First-principles data

compound & space group & case & functional & volume per atom [Å³/atom] & observed \\
\hline
barium silver gold antimonide (Ba₂AgAu₄Sb₃) & P-4m2, #115 & uniaxial strain ∥ [110]: +1.5% & PBEsol & 25.2 & - \\
C₆H₁₁AuCl₂S₃ & P2₁2₁2₁, #19 & uniaxial strain ∥ [001]: +2% & r2SCAN+D3(BJ)-ATM & 12.3 & unstrained C6H11AuCl2S3 (P212121): volume = 12.47 Å³/atom (173 K, diffraction) \\
ilmenite-type ZnGeO3 & R-3 & -0.75% biaxial strain in the (11-20) plane & rigid-ion Morse (force field) & 9.6 & - \\
ordered Al₀.₂₅Ga₀.₇₅Sb₀.₅As₀.₅ & R3m, #160 & - & LDA & 25.3 & - \\
In3Al2N2As3 & R3m & -1.2% biaxial strain in the (0001) plane & PBEsol & 20.2 & - \\
NbSn₃S₅Se₃ & Cm, #8 & under an applied pressure of 0.5 GPa & r²SCAN & 24.5 & - \\
Bi2O3 & P31c & -3.6% biaxial strain in the (0001) plane & PBEsol & 14.4 & unstrained Bi2O3 (P-421c): volume = 16.88 Å³/atom (diffraction) \\
NiCu4Al2 & R-3m & - & SevenNet-0 (machine-learned potential) & 12.6 & - \\
zirconium telluride (ZrTe₃) & Cmcm, #63 & under an applied pressure of 4.5 GPa & rev-vdW-DF2 & 26.9 & ZrTe3 (P21/m) at ambient pressure: volume = 28.95 Å³/atom (293 K, diffraction) \\
samarium thallium telluride (SmTlTe₂) & R-3m, #166 & - & PET-OMat-S (machine-learned potential) & 36.4 & - \\
Pb3MgTeSSe2 & C2/m & - & PBEsol & 27.0 & - \\
HfZr3P4 & P-6m2 & P-6m2 order with 20% unlike pairs & r²SCAN & 18.5 & - \\
beta-O & R-3m & - & LDA & 14.3 & - \\
ordered LaZn₀.₂₅Cd₀.₅Hg₀.₂₅Si & C2, #5 & under an applied pressure of 4.5 GPa & PET-OMAD-S (machine-learned potential) & 22.2 & - \\
zinc sulfide (ZnS) & P6₃mc, #186 & under an applied pressure of 2.5 GPa & HSE06 & 19.3 & ZnS (8-layer polytype, P63mc) at ambient pressure: volume = 19.71 Å³/atom (diffraction) \\
indium telluride (In₂Te) & Fmm2, #42 & - & PBEsol & 29.4 & - \\
cesium cobalt sulfide (CsCoS₂) & Immm, #71 & (100) plane strained biaxially by -1.5% & r²SCAN & 28.6 & - \\
aluminum bismuth telluride (AlBiTe) & Pnma, #62 & - & PET-OMat-S (machine-learned potential) & 33.8 & - \\
Sr-Ag-In compound Sr₆AgIn & I4/mmm, #139 & uniaxial strain ∥ [110]: -1.5% & MACE-MPA-0 (machine-learned potential) & 43.2 & - \\
RbGeBi & P63mc & - & mBEEF & 36.8 & - \\
Co4Ag3 & R-3m & -1.5% uniaxial strain along [11-20] & PET-OMat-S (machine-learned potential) & 13.9 & - \\
platinum palladium selenide (Pt₃PdSe₈) & R-3m, #166 & - & rev-vdW-DF2 & 22.5 & - \\
potassium iridium sulfide (KIrS₂) & R-3m, #166 & - & HSE06 & 19.9 & - \\
Pd2PtC2 & C2 & -3% biaxial strain in the (010) plane & PBEsol & 12.0 & - \\